Formula & Space group & Case & Functional & Remark & Result & observed \\
\hline
Y$_{6}$Cu$_{2}$AlIn$_{3}$ & I4mm, #107 & - & r2SCAN & - & crystallographic density D$_{x}$ 5.915 g cm⁻³; mean nearest-neighbour (NN) spacing 3.116 Å; a 4.981 Å; c-axis lattice parameter 23.35 Å; ⟨d$_{NN}$⟩ (Cu site, 8-fold coordination) 3.010 Å & - \\
BaTeBr & Immm, #71 & - & MS2 & doubtful: it includes the strain energy of another functional's geometry & E$_{f}$ -1.87 eV/atom & - \\
CaMoO4 & I41/amd & - & PET-OMAD-S (machine-learned potential) & - & cell volume per atom 14.7 Å³ per atom & CaMoO4 (I41/a): volume 12.99 Å³/atom (298 K, diffraction) \\
BaSi & Pnma, #62 & - & PBEsol & - & cell volume per atom 29.8 Å³ per atom & BaSi (Cmcm): volume 30.97 Å³/atom (diffraction) \\
SrSn4SeS4 & Imm2 & - & PET-OMAD-S (machine-learned potential) & doubtful: the cell and its end members may not have kept one structure & mixing energy relative to SrSn$_{4}$Se$_{5}$ and SrSn$_{4}$S$_{5}$ in the Immm structure -2.752 meV atom⁻¹ & - \\
CaTa2O6 & C2/m & - & r2SCAN & - & calculated electronic band gap 4.76 eV & CaTa2O6 (phase not stated): band gap 4.0 eV \\
CaAu$_{2}$In & I4/mmm, #139 & - & HISS & - & density of electronic states g(E) within roughly 0.4 eV on either side of the Fermi level 0.302 states/eV per atom & - \\
ZrPdGa & P$\bar{6}$m2, #187 & fixed NbPdGa cell & WC & - & average Fermi velocity 5.362 10⁵ m/s & - \\
Rb$_{4}$MgP$_{2}$ & R$\bar{3}$m, #166 & - & PBEsol+D3 & - & cell volume per atom 38.7 Å³ per atom & - \\
rubidium lithium antimonide (RbLi2Sb) & Amm2 & - & SevenNet-0 (machine-learned potential) & - & softest optical mode frequency at q = 0 (negative if unstable) 23.79 cm^-1 & - \\
ZrSi3CGe3 & R3m & - & HSE12s+SOC & - & cell volume per atom 19.8 Å³ per atom & - \\
W$_{8}$Al$_{3}$B & P422, #89 & - & MACE-MPA-0 (machine-learned potential) & - & softest optical mode frequency at q = 0 (negative if unstable) 74.84 cm^-1 & - \\
Ga$_{2}$Al$_{2}$P$_{3}$Bi & P3m1, #156 & - & GFN1-xTB (tight binding) & - & K$_{0}$ 56 GPa & - \\
InAl$_{3}$AsBi$_{3}$ & Amm2, #38 & - & HSE06 & - & E$_{f}$ -0.13 eV/atom & - \\
SrOBr & C2/m & on the lattice of CaOBr & HSE06+D3 & without LO-TO splitting & highest-frequency Γ mode without LO–TO splitting 963 cm^-1 & - \\
HfPdGa & P-6m2 & - & LDA & - & cell volume per atom 16.0 Å³ per atom & HfPdGa (P-62c): volume 16.99 Å³/atom (293 K, diffraction) \\
CoPtF$_{6}$ & R$\bar{3}$, #148 & - & SevenNet-l3i5 (machine-learned potential) & without LO-TO splitting & highest-frequency Γ mode without LO–TO splitting 566 cm^-1 & - \\
FrBrCl & C2/m & - & MS2 & doubtful & orientationally averaged effective hole mass (harmonic average) 1.491 mₑ & - \\
InGaS$_{2}$Se & Cmc2$_{1}$, #36 & ε_[010] = -2.25%, uniaxial & rVV10 & - & calculated electronic band gap 0.85 eV & - \\
Ti$_{2}$PdPtZn$_{2}$In$_{2}$ & P$\bar{4}$m2, #115 & - & PBEsol & - & calculated electronic band gap 0.00 eV & - \\
V$_{2}$SiO$_{5}$ & I4$_{1}$/amd, #141 & - & HSE06 & - & highest spin moment of any atom 1.883 μB & - \\
stishovite (SiO$_{2}$) & - & ε_[100] = -3%, uniaxial & PET-OMAD-S+D3(BJ) (machine-learned potential) & - & average κ$_{L}$ at 300 K 101.6 W m⁻¹ K⁻¹; phonon thermal conductivity κ$_{ph}$ in the plane normal to c at 300 K 86.03 W m⁻¹ K⁻¹; c-axis κ$_{lat}$ at 300 K 132.7 W m⁻¹ K⁻¹; isotopically pure lattice thermal conductivity κ$_{pure}$ at 300 K, averaged over x, y and z 104.3 W m⁻¹ K⁻¹ & unstrained SiO2 (P42/mnm): thermal conductivity 80 W/(m K) (single crystal, 295 K, time-domain thermoreflectance) \\
CaC$_{2}$-II & - & - & PBEsol & - & K$_{0}$ 55 GPa & CaC2 (CaC2-I, tetragonal, I4/mmm): bulk modulus 62 GPa (powder, in situ high-pressure XRD) \\
dolomite-type BaB$_{2}$SnO$_{6}$ & - & -1.5% equibiaxial strain in (0001) & PET-OMAD-S (machine-learned potential) & - & cell volume per atom 12.8 Å³ per atom & - \\
ScGaAl$_{2}$N$_{4}$ & Cmmm, #65 & - & r2SCAN & - & orientationally averaged effective hole mass (harmonic average) 0.601 mₑ & - \\
Y$_{4}$HfZrN$_{6}$ & C2/m, #12 & -2.4% equibiaxial strain in (001) & PET-MAD-S 1.6 (machine-learned potential) & - & cell volume per atom 13.1 Å³ per atom & - \\
CsCuSe & Cmcm, #63 & ε_[100] = +2.4%, uniaxial & r2SCAN & - & energy difference ΔE with respect to the unstrained lattice 1.142 meV atom⁻¹; axial stress under uniaxial loading (tensile positive) 0.418 GPa & - \\
In$_{3}$AlP$_{2}$Sb$_{2}$ & Cmm2, #35 & - & PET-OMAD-S (machine-learned potential) & - & θ$_{D}$ from elastic constants 238.8 K & - \\
AgAuSn$_{2}$ & P4/mmm, #123 & fixed AgInSn$_{2}$ cell & r2SCAN+rVV10+SOC & - & density of electronic states g(E) within roughly 0.2 eV on either side of the Fermi level 0.426 states/eV per atom & - \\
Al$_{5}$NAsP$_{2}$Sb & Cm, #8 & - & PBEsol & - & cell volume per atom 19.7 Å³ per atom & - \\
PtPd$_{2}$NiGe$_{2}$ & P$\bar{4}$m2, #115 & - & PBEsol & - & softest optical mode frequency at q = 0 (negative if unstable) 77.31 cm^-1; basal-plane resistivity due to electron-phonon scattering at 300 K 25.34 μΩ·cm; phonon contribution to the c-axis resistivity at 300 K 34.48 μΩ·cm; electron-phonon coupling parameter 0.199; electron mean free path at 300 K 15.08 nm & - \\
GaAlN2 & R3m & -1% biaxial strain in the (10-10) plane & HSE06 & - & calculated lowest direct band-gap energy E$_{dir}$ 3.983 eV & - \\